With r2SCANh, we obtain for BaHfP2O8 (C2/m) a calculated widest gap near the Fermi level of 6.563 eV and a calculated gap between filled and empty levels of 6.563 eV.
Calculations on AcFBrI (R3m) with r2SCAN+D3(BJ)+SOC yield a mean electron mass of 0.70 m_e.
With rVV10, we obtain for a 2D sheet of Fe2Te (P-3m1) (2 layers) a cleavage energy of 0.6 J/m2.
With HSEsol, we obtain for a (100)-oriented Pt4Si surface (P4/nmm) (3.9 Å film) a work function of 5.3 eV.
Calculations on a (001)-oriented Pd3AuCu surface (C2/c) (8.9 Å film) with BLYP yield a calculated band gap of 0.0 eV.
With LAK, we obtain for a (001)-oriented Mg3WO6 surface (P2_1/c) (11.3 Å film) an electron affinity of 2.4 eV.
Calculations on a (110)-cut slab of TiTe4 (about 14 Å thick, with Se for the outermost Te) with LDA yield a density of states within about 0.2 eV of the Fermi level of 0.332 states/eV per atom.
With HSE06, we obtain for CdP2 (Pna2_1) a calculated band gap of 2.1 eV. In experiments on CdP2 (P43212), the band gap is 2.02 eV (single crystal, 293 K).
Calculations on Cu2O (P43212) with GGA-PBEsol yield a volume of 12 Å³/atom. In experiments on Cu2O (Pn-3m), the volume is 12.97 Å³/atom (diffraction).
Calculations on Sc substituting for Hf (site 2 of 2) in Hf3Ta2NbC6 (P-3m1) (1 in 9) with r²SCAN (remark: doubtful) yield a substitution energy of 0.2 eV.
With r²SCAN, we obtain for a (101)-oriented Ti2TaCo3 surface (P4/mmm) (5.5 Å film) a mean distance to the nearest neighbour of 2.379 Å, a distance between the film's outermost nuclei of 4.294 Å and a shortest distance between two atoms of 2.306 Å.
Calculations on the (100) surface of RbLiCl2 (P4/nmm) (4.7 Å film) with HSE06 yield a calculated band gap of 6.2 eV.
With GGA-PBEsol, we obtain for the (001) surface of NbMo (Fd-3m) (12.8 Å film) a calculated band gap of 0.0 eV.
Calculations on ScSbS3 (C2/m) with LDA yield a volume of 20 Å³/atom.
Calculations on a neutral Ag-on-Y antisite (next to 5 Ag and 3 Ga) in Y4Ag3Ga (R-3m) (32-atom cell) with GGA-PBEsol yield a density of states within about 0.4 eV of the Fermi level of 0.791 states/eV per atom.
Calculations on B3N2As (I-4m2) with HSE06 yield a calculated band gap of 1.7 eV.